DFT results

## cubic Ti3Pb (space group Pm-3m)
RPA@r2SCAN results
E_form: -0.09 eV per atom

## Rb2Ga2As2O (space group C2/m), on the lattice of Rb2In2As2O
DFT-HSE06 results
computed band gap: 0.94 eV

## monoclinic O (space group C2/m), at 3 GPa
rev-vdW-DF2 results
remark: doubtful
m_e*: 1.28 m_e

## orthorhombic Ta5B6 (space group Cmmm)
DFT-r2SCAN results
E_form: -0.83 eV per atom

## cubic MnRh2Ga (space group Fm-3m)
OFR2 results
total magnetic moment per atom: 1.03 μB per atom

## rhombohedral AlGa4NP4 (space group R3m), biaxial ε_∥ = -4.5%, (0001) plane
PET-OMat-S (machine-learned potential) results
energy relative to the unstrained structure: 48.20 meV per atom
mean in-plane normal stress in the tension-positive convention: -9.710 GPa

## orthorhombic KAgO2 (space group Pmmm)
PBEsol+D3(BJ) results
hole effective mass (harmonic mean over directions): 1.666 m_e

## monoclinic CoPtIr2Ge2Si6 (space group Pm), biaxial ε_∥ = -3%, (001) plane
DFT-HSE06 results
computed band gap: 0.00 eV

## triclinic C30H20OTe (space group P-1)
r2SCAN+D3(BJ) results
remark: doubtful
m_e*: 6.53 m_e

## orthorhombic Zr3Bi2Ga (space group Cmcm)
DFT-PBEsol results
N(E) within ~0.4 eV of E_F: 0.863 states/eV per atom
Hill shear modulus: 34.26 GPa
polycrystalline Young's modulus (Hill): 91.86 GPa
isotropic Poisson ratio (VRH): 0.341
isotropic aggregate V_P: 3.947 km/s
isotropic aggregate V_S: 1.940 km/s

## K2MnS2 (space group Ibam)
MACE-MPA-0+D3(BJ) (machine-learned potential) results
volume: 26.8 Å³ per atom
measured: volume 27.06 Å³/atom (diffraction)

## tetragonal FeZn2InN (space group P4/mmm)
DFT-r2SCAN results
remark: not the ground state; doubtful: the cell isn't fully relaxed
lowest Γ-point phonon frequency excluding acoustic modes (imaginary reported as negative): -56.83 cm-1

## tetragonal PuSi3 (space group P4/mmm)
DFT-PBEsol results
total magnetic moment per atom: 0.00 μB per atom

## tetragonal CsRbBrI (space group P4/mmm), under uniaxial strain of -1% in the [100] direction
DFT-PBEsol results
computed band gap: 3.83 eV

## monoclinic GaB3N2P2 (space group Pm)
GFN1-xTB (tight binding) results
N(E) within ~0.2 eV of E_F: 0.170 states/eV per atom

## rhombohedral CuGaTi2S6 (space group R3)
vdW-DF-cx results
remark: doubtful: the gap is so narrow that the bands may be inverted
m_e*: 0.61 m_e

## trigonal CdHgSSe (space group P3m1), (0001) in-plane biaxial strain of -2.4%, no out-of-plane cell relaxation
DFT-HSE06 results
computed smallest valence-to-conduction band gap at the same k-point: 0.805 eV

## InCu2Sn4 (space group R-3m)
PET-OMat-S (machine-learned potential) results
c44: 15.88 GPa
isotropic Poisson ratio (VRH): 0.400
isotropic aggregate V_P: 3.085 km/s
isotropic aggregate V_S: 1.259 km/s
Debye characteristic temperature from elastic data: 147.7 K

## rhombohedral SnS2 (space group R-3m), under uniaxial strain of +2.4% in the [1-100] direction
r2SCAN+D3(BJ) results
volume: 23.4 Å³ per atom

## SiO2 (space group P6222), +0.8% uniaxial strain along [0001]
DFT-PBEsol results
m_e*: 0.53 m_e
measured: SiO2 (amorphous): electron mass 0.5 m_e (film, tunnelling effective mass, thermally grown thin oxide, Fowler-Nordheim tunnelling)

## hexagonal PbO (space group P63mc)
rev-vdW-DF2 results
energy relative to the P4/nmm phase: 171.9 meV per atom

## B1 CdTe, biaxial ε_∥ = -1.5%, (111) plane
DFT-PBEsol results
N(E) within ~0.2 eV of E_F: 0.457 states/eV per atom
avg. Fermi velocity v_F: 6.049 10⁵ m/s
energy relative to the unstrained structure: 2.738 meV per atom
mean in-plane normal stress in the tension-positive convention: -1.081 GPa

## hexagonal SrLiSb (space group P63/mmc)
DFT-PBEsol results
computed smallest valence-to-conduction band gap at the same k-point: 1.080 eV

## tetragonal Sr3In2O5Se (space group P4/mmm)
DFT-PBEsol results
m_e*: 0.19 m_e